Calculated properties

crystal & symmetry & system & functional & remark & net magnetic moment μ [Bohr magnetons per atom] & measured \\
\hline
Ta10CoIr & C2/m & - & PBEsol & doubtful: it relaxed to a cell whose proportions differ from the given one's by over 8% & 0.0 & - \\
MnGaF6 & R-3 & - & WC & - & 0.5 & - \\
Ba$_{3}$Ti$_{2}$Se$_{6}$ & I4/mmm & - & PBEsol+SOC & doubtful & 0.1 & - \\
Hf3MnO & Pm-3m & - & AM05 & - & 0.5 & - \\
Pt$_{6}$AuMn & Fm-3m & - & AM05 & not the ground state & 0.6 & - \\
CoPt$_{3}$ & Pm-3m & -1.5% (001) biaxial strain & r2SCAN+SOC & doubtful: the run may have ended in a false, metastable or unconverged electronic or spin state & 0.8 & unstrained Co0.25Pt0.75 (Pm-3m): saturation moment per atom = 0.61 μB \\
Y$_{2}$Co$_{2}$Cu & Immm & in the Y$_{2}$Ir$_{2}$Cu lattice & PBEsol & - & 0.1 & - \\
VS$_{2}$ & P6$_{3}$mc & - & LDA & - & 0.0 & - \\
BaSrCaFeO$_{5}$ & Imm2 & pressurized to 2 GPa & r2SCAN & doubtful & 0.4 & - \\
MnNi$_{5}$ & Cmmm & shear strain of +1.12% between the [100] and [010] directions & optB86b-vdW & - & 1.0 & - \\
SrCrF$_{6}$ & R-3m & - & WC & - & 0.2 & - \\
Hf$_{2}$Mn$_{3}$Ir & R-3m & -2% (11-20) biaxial strain & HSE06 & not the ground state & 1.4 & - \\
Co$_{6}$In$_{2}$CN & Fm-3m & - & PBEsol+SOC & - & 0.5 & - \\
Ca$_{4}$Pt$_{2}$FeNiN$_{2}$ & I4/mmm & +1.6% equibiaxial strain in (001), other strain components zero & r2SCAN & - & 0.2 & - \\
Ag2CdVTe4 & I-42m & -1% uniaxial strain along [001] & r2SCAN & - & 0.1 & - \\
CdGdNiGe$_{2}$ & F222 & - & PBEsol+U & - & 1.4 & - \\